Simulation summary

Pb₂LiCuS₂F₂ (space group P-4m2) | DFT (r2SCAN) (remark: doubtful) | harmonic mean of the directional hole effective masses 1.415 m₀
K₃ClBr₂ (space group P-3m1) | MACE-MPA-0+D3(BJ) (machine-learned potential) | heat of formation -2.1 eV/atom
AgInSe₂ (space group R-3m) | DFT (r2SCAN) | mean density of states in a window of roughly ±0.2 eV centred on EF 0.217 states/eV per atom | avg. Fermi velocity vF 3.478 10⁵ m/s | C11 110.6 GPa | C12 48.88 GPa | C13 47.61 GPa | C33 89.94 GPa
OsGaO₄ (space group P2₁/c) | DFT (r2SCAN) | mass density 8.581 g cm⁻³ | mean NN distance 1.938 Å | a 5.461 Å | b-axis lattice constant 4.512 Å | c-axis lattice parameter 5.476 Å | β angle of the conventional unit cell 111.7 degrees
MgIrRuFeC (space group Pmmm) | DFT (PBEsol) (remark: not the ground state) | lowest q = 0 optical phonon frequency ν_opt (minus sign if imaginary) 83.00 cm-1
GeC (space group P3m1) | DFT (r2SCAN) | calculated band gap 2.1 eV
CsCuO (space group I4/mmm) | optB88-vdW | calculated minimum direct band gap 1.269 eV
L12 TiCo₃ (space group Pm-3m), (110) plane strained biaxially by +3% | DFT (r2SCAN) (remark: doubtful) | volume per atom 12 Å3/atom [observed: unstrained TiCo3 (Pm-3m): volume = 11.38 Å³/atom (diffraction)]
AgAs2BiSe6, sheet | DFT (PBEsol) | electron effective mass 0.11 m₀
NaBe4As3 (space group P4/mmm) | r²SCAN+SOC | calculated band gap 0.5 eV
WAs (space group Cmcm), +3% biaxial strain in the (001) plane | DFT (PBEsol) | volume per atom 16 Å3/atom
CdGd₃O (space group R-3m) | hybrid DFT (HSE06) | calculated band gap 0.0 eV
UNI, two-dimensional crystal | hybrid DFT (HSE06) | ionization potential 4.2 eV
γ-MoC (space group P-6m2), -0.75% biaxial strain in the (0001) plane | DFT (r2SCAN) | ε⊥ (normal to the (0001) plane) 0.283 %
W₅Mo₄ (space group I4/mmm) | PET-OMAD-S (machine-learned potential) | volume per atom 16 Å3/atom
Cr₄AlN₃ (space group P6₃/mmc) | AM05 | mean density of states in a window of roughly ±0.4 eV centred on EF 0.812 states/eV per atom | spin polarization P close to the Fermi level 48.88 % | largest local spin magnetic moment μ_spin 2.357 μB
C₆H₄BrNO (space group P2₁) | r²SCAN+D4 (remark: doubtful) | electron effective mass 3.84 m₀
Co₅Si (space group P-3m1) | MACE-MPA-0 (machine-learned potential) | G_Hill 53.77 GPa | modulus of elasticity (Hill average) 149.4 GPa | C11 386.3 GPa | C12 185.2 GPa | C13 122.6 GPa | C33 387.8 GPa
Sc5InGaN7 (space group R3m) | TASK | calculated minimum direct band gap 1.798 eV
SbF₃ (space group P6₃/mmc) | HSE06+BSE | median energy of optical transitions 6.287 eV
MgVBr₆ (space group R-3) | PBEsol+SOC | magnetic moment per atom 0.1 μB per atom
C₁₆H₂₂Br₆F₂As₂Sn (space group P-1) | HSE06+D3(BJ) (remark: without LO-TO splitting) | top zone-centre optical mode 3238 cm-1
Sc₆IrCo₅ (space group Cmmm) | DFT (PBEsol) | lowest q = 0 optical phonon frequency ν_opt (minus sign if imaginary) 111.8 cm-1
HfZrSiP (space group P-6m2) | RPA@r²SCAN | heat of formation -1.0 eV/atom